{"compound": "K2TeCl3I3", "space_group": "R3m, rhombohedral", "method": "PBEsol", "calculated minimum direct band gap [eV]": 1.961}
{"compound": "L1₀-ordered AuAg", "system": "under biaxial strain of +1% in the (100) plane", "method": "PBE", "min. optical phonon freq. at Γ (imag. as negative) [cm⁻¹]": 83.27}
{"compound": "Ni2GeSi", "space_group": "Pmn21, orthorhombic", "system": "+3% [100] uniaxial strain", "method": "PET-OMat-S (machine-learned potential)", "average volume per atom [Å³/atom]": 12.9}
{"compound": "MnPd2Li", "space_group": "Fm-3m", "method": "MACE-MPA-0 (machine-learned potential)", "average volume per atom [Å³/atom]": 14.4}
{"compound": "cubic SrZrO3", "space_group": "Pm-3m", "method": "PBEsol", "conduction-band effective mass [m_0]": 0.49}
{"compound": "Hf2Ti2S4TeSe3", "system": "nanosheet, uniaxial strain of +1.5% parallel to the shortest primitive vector, no Poisson relaxation", "method": "revPBE", "remark": "doubtful", "EA [eV]": 5.24}
{"compound": "K3Cl2Br", "space_group": "I4/mmm, tetragonal", "method": "PBE", "bulk modulus K [GPa]": 16}
{"compound": "Hf2N2O", "space_group": "P2/c, monoclinic", "method": "r²SCAN", "average volume per atom [Å³/atom]": 12.4}
{"compound": "CdCo2As2O8", "space_group": "Fddd", "method": "r²SCAN", "magnetization M [μB per atom]": 0.00}
{"compound": "BPO4", "space_group": "C2, monoclinic", "method": "PBE0@PBE", "calculated band gap Eg [eV]": 6.73}
{"compound": "AlBNAs", "space_group": "R3m, rhombohedral", "system": "under biaxial strain of -1.5% in the (0001) plane", "method": "CHGNet 0.3.0 (machine-learned potential)", "average volume per atom [Å³/atom]": 12.9}
{"compound": "GeSi3", "space_group": "Cm, monoclinic", "system": "+1% strain along [100], no Poisson relaxation", "method": "PBEsol", "calculated band gap Eg [eV]": 0.41}
{"compound": "lead titanium tin oxide (Pb2TiSnO6)", "space_group": "P4mm, tetragonal", "system": "-2.4% [001] uniaxial strain", "method": "LDA", "average volume per atom [Å³/atom]": 12.6}
{"compound": "InGa3Se2S2", "space_group": "P3m1, trigonal", "system": "+1.5% [1-100] uniaxial strain", "method": "MACE-MPA-0+D3(BJ) (machine-learned potential)", "strain energy [meV per atom]": 1.293, "tension-positive uniaxial stress [GPa]": 1.109}
{"compound": "K2AlBZrO6", "space_group": "R3m, rhombohedral", "method": "PBE", "min. optical phonon freq. at Γ (imag. as negative) [cm⁻¹]": -50.79, "mean high-frequency relative permittivity": 3.202, "direction-averaged n(0)": 1.790, "optical anisotropy Δn (ne − no)": -0.139}
{"compound": "rubidium potassium chromium oxide (RbK5Cr2O7)", "space_group": "Pc, monoclinic", "method": "PBE+U", "average volume per atom [Å³/atom]": 19.7}
{"compound": "indium manganese tin telluride (In2MnSnTe4)", "space_group": "I-42m, tetragonal", "system": "under biaxial strain of -0.8% in the (001) plane", "method": "LDA", "maximum local spin moment [μ_B]": 3.949}
{"compound": "Mo4S7Se", "space_group": "Pm", "system": "+0.75% uniaxial strain along [010]", "method": "PBE+D3(BJ)", "calculated band gap Eg [eV]": 0.74}
{"compound": "HfNbIr2O8", "space_group": "C2/m", "method": "PBE", "density of states within about 0.4 eV of the Fermi energy [states/eV per atom]": 0.307}
{"compound": "HfTiSi2O8", "space_group": "Immm, orthorhombic", "method": "r²SCAN", "direction-averaged hole mass mh (harmonic mean) [m_0]": 1.744}
{"compound": "hafnium zirconium rhenium silicide (HfZrRe2Si2)", "space_group": "Amm2, orthorhombic", "system": "-0.75% [100] uniaxial strain", "method": "PBE", "density of states within about 0.4 eV of the Fermi energy [states/eV per atom]": 0.256, "strain energy [meV per atom]": 0.717, "tension-positive uniaxial stress [GPa]": -1.869}
{"compound": "cubic perovskite RbNiF3", "method": "MS2", "magnetization M [μB per atom]": 0.00, "lab value": "RbNiF3 (P63/mmc): net moment 0.151 μB/atom (at 4.2 K, from the saturation magnetisation, on a single crystal)"}
{"compound": "GaAl2PAs2", "space_group": "P3m1", "system": "+2.25% biaxial strain in the (0001) plane", "method": "PBE", "relative change in the (0001) interplanar spacing [%]": -1.000}
{"compound": "lead cadmium sulfide (PbCdS2)", "space_group": "I4/mcm, tetragonal", "method": "PBE", "average volume per atom [Å³/atom]": 23.2}
{"compound": "cubic ZrN", "method": "PBEsol", "enthalpy of formation [eV/atom]": -1.97, "lab value": "formation enthalpy -365.5 kJ/mol, or -1.894 eV/atom (B1)"}
{"compound": "yttrium scandium gallium nitride (YScGaN3)", "space_group": "P3m1, trigonal", "method": "MACE-MPA-0 (machine-learned potential)", "bulk modulus K [GPa]": 171}
{"compound": "NiAl3 intermetallic", "space_group": "R-3m, rhombohedral", "system": "under biaxial strain of +1.5% in the (0001) plane", "method": "PBEsol", "density of states within about 0.2 eV of the Fermi energy [states/eV per atom]": 0.321, "average in-plane stress (σxx + σyy)/2 (tensile > 0) [GPa]": 2.386}
{"compound": "titanium iridium oxide (TiIrO4)", "space_group": "Cmmm, orthorhombic", "system": "-1% [001] uniaxial strain", "method": "PBEsol", "average volume per atom [Å³/atom]": 10.5}
{"compound": "PbSiGe2", "space_group": "P-4m2, tetragonal", "system": "in the SnSiGe2 lattice", "method": "PBEsol", "C33 [GPa]": 95.18, "C44 [GPa]": 32.95, "Poisson's ratio from the Hill-averaged bulk and shear moduli": 0.319, "polycrystalline longitudinal sound velocity [km s⁻¹]": 4.101, "transverse sound velocity vt of the polycrystalline aggregate [km s⁻¹]": 2.116, "elastic Debye temperature θD [K]": 242.4}
{"compound": "cobalt tin silicide (Co2SnSi)", "space_group": "Imm2, orthorhombic", "system": "under biaxial strain of -3% in the (100) plane", "method": "PBE", "lattice parameter a [Å]": 5.213, "unit-cell parameter b [Å]": 7.731, "unit-cell parameter c [Å]": 8.540, "mass density [g/cm^3]": 7.662, "mean nearest-neighbor separation [Å]": 2.382, "shortest Sn–neighbor distance in the first coordination shell [Å]": 2.458}
{"compound": "manganese mercury telluride (Mn2HgTe3)", "space_group": "I-4m2, tetragonal", "system": "ferromagnetic", "method": "r²SCAN", "enthalpy of formation [eV/atom]": -0.44}
{"compound": "LaBiLu2O6", "space_group": "Pm", "method": "PBE", "mass density [g/cm^3]": 8.916, "mean nearest-neighbor separation [Å]": 2.274, "lattice parameter a [Å]": 5.996, "unit-cell parameter b [Å]": 3.810, "unit-cell parameter c [Å]": 6.474, "angle β between the conventional lattice vectors a and c [deg]": 91.59}